GGA-PBEsol gives RhBaO₆I (P312) (+4.5% shear strain between [11-20] and [0001]) a calculated electronic band gap of 1.3 eV.
optB88-vdW predicts that PdBaGeSi₂ (I4mm) has a ΔH_f of -0.4 eV per atom.
GGA-PBEsol predicts that MnIr2Ga (Fm-3m) has a ΔH_f of -0.3 eV per atom.
HISS gives Sn₃Se₄ (Pbam) (on the lattice of Pb3Se4) (remark: doubtful: it relaxed to a cell whose proportions differ from the given one's by over 8%) a calculated minimum direct energy gap of 0.549 eV.
PET-OMat-S (machine-learned potential) gives Ga₃AlAs₂Bi₂ (P3m1) a bulk modulus of 44 GPa.
PET-OMat-S (machine-learned potential) gives V₂BiScO₈ (I-4m2) a transverse wave speed c_T in a polycrystalline solid of 2.921 km/s and a θ_D from the mean sound velocity of 410.3 K.
HSE06 hybrid DFT predicts that AlCu₂LaMg (I-4m2) has an average DOS within approximately ±0.2 eV of the Fermi level of 0.636 states/eV per atom.
HSE06 hybrid DFT gives Cs2LaAgI6 (P-3m1) a ΔH_f of -1.5 eV per atom.
PET-MAD-S 1.6 (machine-learned potential) gives Mg₃K₂GeP₄ (C222) a θ_D from the mean sound velocity of 286.8 K.
vdW-DF predicts that Zn₂KCsP₂ (P-3m1) has a calculated minimum direct energy gap of 0.801 eV.
r2SCAN+D3(BJ)-ATM predicts that AgPN₂ (I-42d) has a mean atomic volume of 11 Å³ per atom.
HSE06 hybrid DFT predicts that TaLaN₂O (Fmm2) has a calculated minimum direct energy gap of 2.647 eV. Experimentally, TaLaN2O (alloy, Imma) has a band gap of 2.0 eV (optical measurement).
rev-vdW-DF2 gives SnGaNi (F-43m) a ΔH_f of -0.3 eV per atom.
GGA-PBEsol gives Al₄NAs₂P (P3m1) a mean atomic volume of 19 Å³ per atom.
SevenNet-0 (machine-learned potential) gives lithium magnesium borate (P-1) a mean atomic volume of 10 Å³ per atom.
GGA-PBEsol gives ScAlN2 (P3m1) a G_VRH of 61.82 GPa, a polycrystalline Young's modulus (Hill) of 164.5 GPa, an elastic stiffness constant C11 of 270.6 GPa, an elastic stiffness constant C12 of 127.1 GPa and an elastic stiffness constant C13 of 133.1 GPa.
MACE-MPA-0 (machine-learned potential) gives Al₆Zn₂Rh (P-62m) (remark: without LO-TO splitting) a highest Γ-point phonon frequency of 297 cm⁻¹.
r2SCAN meta-GGA predicts that Hg₄S₂SeTe (I-42m) (on the lattice of Cd4S2SeTe) has an average nearest-neighbor distance ⟨d_NN⟩ of 2.613 Å and a mean distance between the mercury site and the 4 closest atoms of 2.648 Å.
HSE06 hybrid DFT gives cobalt monosilicide (Immm) (on the lattice of RuSi) a magnetic moment per atom of 0.7 μ_B/atom.
HSE06 hybrid DFT predicts that FeMo2Mn (F-43m) has a magnetic moment per atom of 1.8 μ_B/atom.
r2SCAN meta-GGA gives Hg₃Mg₂S₅ (R-3m) a ΔH_f of -0.7 eV per atom.
r2SCAN meta-GGA gives hexagonal lanthanum oxide a cell parameter a of 3.931 Å, a length of lattice vector c of 6.120 Å, a mass per unit volume of 6.606 g/cm3, an average nearest-neighbor distance ⟨d_NN⟩ of 2.435 Å and a shortest La–X distance (X any atom) of 2.363 Å. In experiments on La2O3 (P-3m1), a = 3.938, c = 6.142 Å (hexagonal) and the density is 6.565 g/cm³ (hexagonal).
r2SCAN meta-GGA predicts that lithium thiophosphate (I-42m) has a mass per unit volume of 1.913 g/cm3, an average nearest-neighbor distance ⟨d_NN⟩ of 2.201 Å, a cell parameter a of 5.566 Å, a length of lattice vector c of 10.09 Å and a mean distance between the sulfur site and the 4 closest atoms of 2.350 Å.
GGA-PBEsol gives PtTa (P4/nmm) (+3% biaxial strain in the (100) plane) a lowest zone-centre optic mode frequency (negative when imaginary) of 107.0 cm⁻¹.